Ni3CuAl5 intermetallic [R3m, No. 160], spin-orbit: if heavy by phonons alone in r2SCAN, at 300 K → r2SCAN electron-phonon resistivity at 300 K, SOC-corrected where applicable 8.87 μΩ-cm, r2SCAN electron mean free path at 300 K, including any spin-orbit correction 14.7 nm
ZnTiTeO6 [P42nm, No. 102], temperature: 300 by Boltzmann equation in PET-MAD, on a structure that the potential relaxed and DFT didn't → MLIP-BTE mean free path Λ50 at 50% thermal conductivity accumulation at 300 K 41.0 nm, BTE-calculated a-axis lattice thermal conductivity κL at T = 300 K using a machine learning potential (MLP) 7.95 W/m·K, lattice thermal conductivity along the b axis at 300 K from the Boltzmann transport equation with a machine-learning potential 7.95 W/m·K, lattice thermal conductivity along the c axis at 300 K (BTE, MLIP) 7.83 W/m·K
sodium zinc aluminum sulfide (NaZnAlS3) [Cc, No. 9] by r2SCAN, for one domain at 0 K → magnitude of the longitudinal piezoelectric coefficient d33 along c 10.1 pC/N
HfTa6TeO20 [P-4m2, No. 115] by G₀W₀@r2SCAN → electron energy at the onset of rapid impact ionization from G0W0 10.5 eV, G0W0 onset of fast hole-initiated impact ionisation 6.6 eV, G0W0 quasiparticle lifetime of electrons 15 eV above the conduction band minimum 2.15 fs, calculated G0W0 quasiparticle gap used in the ionisation rate calculation 2.10 eV
Ir3Si2 [P-3m1] by DFT-r2SCAN → V/N 14.1 A^3/atom
LiGe3As3 [C2/m, No. 12], temperature: 300 by r2SCAN+rVV10 → phonon thermal conductivity along the c axis at 300 K from r2SCAN Boltzmann transport calculations 3.75 W/m·K
WN2 [Fd-3m], (111) surface by DFT-r2SCAN → surface energy γ 1.39 J/m^2
Cu4AgBe3 intermetallic [P4/mmm, No. 123] by DFT-r2SCAN → V/N 10.8 A^3/atom
tetragonal iron hemiboride by DFT-r2SCAN → maximum on-site magnetic moment 2.45 μB, spontaneous magnetization 1.97 T, absolute spin polarisation at the Fermi level 58 %, energy gain of the FM state over the most stable alternative spin configuration 164 meV per magnetic atom; vs experiment: ordered moment = 1.9 μB (tetragonal CuAl2-type, for Fe), saturation magnetisation = 1.51 T (293 K)
CuZnAuSiTe4 [I-4, No. 82], temperature: 300, bands: hse06, carriers: electrons, doping: 19 by strained cells' levels (r2SCAN, without spin-orbit coupling) → CBM deformation potential E_def 5.3 eV
In4AsP3 [I-42m] by DFT-HSE06 → calculated band gap 1.16 eV
lead hafnium selenide (Pb2HfSe4) [Pbam, No. 55] by r2SCAN+rVV10 → density 7.75 g/cm3, energy relative to the most stable decomposition products 46 meV atom⁻¹, atomisation energy per atom 4.38 eV/atom
TiAuTl intermetallic [F-43m, No. 216] by DFT-r2SCAN → shear modulus G 35 GPa, Young's modulus 94 GPa
Rb4Au3Br [P4/mmm] by PBEsol, with the gap widened to HSE06's → electronic dielectric constant with a scissor shift to the HSE06 band gap 4.6, static permittivity εs (HSE06-corrected band gap) 9.3
cadmium beryllium telluride (CdBe2Te3) [Cc, No. 9], (010) facet by r2SCAN+rVV10 → valence band maximum below the vacuum level 5.41 eV
Cd2ZnAs6 [F222] by r2SCAN+rVV10 → bulk modulus K 51 GPa